Simulation summary

Within r²SCAN, In₂Ga₃As₄Sb (space group Cm, No. 8) is found to have a calculated minimum direct band gap of 0.312 eV.

Within GGA-PBEsol, Ga₂CuLa₃ (space group P4/mmm, No. 123) is found to have a DOS near EF (about ±0.4 eV) of 0.851 states/eV per atom and a highest zone-center phonon frequency of the computed cell of 155.0 cm⁻¹.

Within rMS-RPBEl, Pt₃Mo (space group I4/mmm, No. 139) is found to have a volume of 14.9 Å3/atom.

When MoNi3 (Pmmn) is measured, the volume is 11.90 Å³/atom (diffraction). Within r²SCAN, D022 MoNi3 (space group I4/mmm) is found to have a volume of 11.6 Å3/atom.

Experiment gives unstrained SrHfO3 (orthorhombic perovskite, Pnma) a density of 7.6 g/cm³. strontium hafnate (space group Cmcm, No. 63) (+1% biaxial strain in the (001) plane) was studied in r²SCAN, where its lattice constant a equals 8.212 Å, its unit cell dimension b equals 8.309 Å, its cell length c equals 8.122 Å, its volumetric mass density equals 7.530 g cm⁻³, its mean distance to the closest neighbouring atom equals 2.191 Å and its min. Sr–1NN distance equals 2.549 Å.

ordered Ge₀.₇₅Si₀.₂₅C (space group Pm, No. 6) was studied in r²SCAN, where its DOS near EF (about ±0.2 eV) equals 0.208 states/eV per atom.

NiRh₂CoLa₂ (space group C2/m, No. 12) was studied in MACE-MPA-0 (machine-learned potential), where its bulk modulus equals 110 GPa.

Ag₂Hf (space group P4/nmm, No. 129) was studied in TM (remark: doubtful), where its DOS near EF (about ±0.2 eV) equals 0.352 states/eV per atom.

GaCuNi₂ (space group P4/mmm, No. 123) (+6.75% shear strain between [110] and [001]) was studied in HSE, where its calculated band gap equals 0.00 eV.

NbAu₃Se₃Te (space group R3m, No. 160) was studied in LDA, where its E_form equals -0.08 eV/atom.

LiMgBN2 (space group I-4m2) was studied in BLYP, where its ε(0) equals 5.7.

Be2Cu (space group Fd-3m) was studied in GGA-PBEsol, where its volume equals 8.7 Å3/atom.

Within BEEF-vdW, Na3LiTe2 (space group P-4m2) is found to have a C13 of 14.42 GPa, a C33 of 38.47 GPa, a C44 of 9.46 GPa, a ν_VRH of 0.289, a polycrystalline longitudinal sound velocity of 3.505 km/s and a transverse acoustic velocity vT in polycrystalline form of 1.909 km/s.

Within r²SCAN, tantalum monoboride (space group Cmcm, No. 63) (+1.6% biaxial strain in the (001) plane) (remark: without LO-TO splitting) is found to have an ω_max(Γ) of 637 cm⁻¹.

Within PET-OMat-S (machine-learned potential), ZrAl3-type InPd₃ (-1% uniaxial strain along [001]) is found to have a total energy per atom referenced to zero strain of 0.284 meV per atom and an applied uniaxial stress (σ > 0 for tension) of -0.642 GPa.

Within WC, L21 GaCo₂Ta (-3.6% biaxial strain in the (001) plane, other dimensions held) is found to have a DOS near EF (about ±0.2 eV) of 0.574 states/eV per atom, an average electron speed at the Fermi level of 2.619 10⁵ m/s, a spin polarisation of the electronic states near the Fermi level of 1.22 % and a maximum local spin moment of 0.865 μ_B.

FeCsF₆ (space group R3̄m, No. 166) was studied in r²SCAN (remark: without LO-TO splitting), where its ω_max(Γ) equals 682 cm⁻¹.

Within HSE, BiInCu (space group P6₃mc, No. 186) is found to have an E_form of 0.07 eV/atom.

AlGa₅N₆ (space group P3m1, No. 156) was studied in DD-r2SCANH, where its calculated band gap equals 4.05 eV.

MgCs₂H₄ (space group I4/mmm, No. 139) (+2.4% biaxial strain in the (100) plane, other dimensions held) was studied in GGA-PBEsol, where its lowest q = 0 optical phonon frequency ν_opt (minus sign if imaginary) equals 59.73 cm⁻¹, its mean high-frequency relative permittivity equals 3.736 and its polarization-averaged long-wavelength refractive index equals 1.933.

Ga₃NPSb (space group P3m1, No. 156) was studied in MACE-MPA-0 (machine-learned potential), where its E_form equals -0.05 eV/atom.

Within PET-OMat-S (machine-learned potential), PbMg₂Se₄ (space group I4̄2m, No. 121) is found to have an E_form of -0.71 eV/atom.

Cu₃Ni₂Ag (space group P6/mmm, No. 191) was studied in HSE12s, where its bulk modulus equals 115 GPa.

SnCd₂Rb₂Te₄ (space group C2/m, No. 12) was studied in LDA, where its volume equals 34.0 Å3/atom.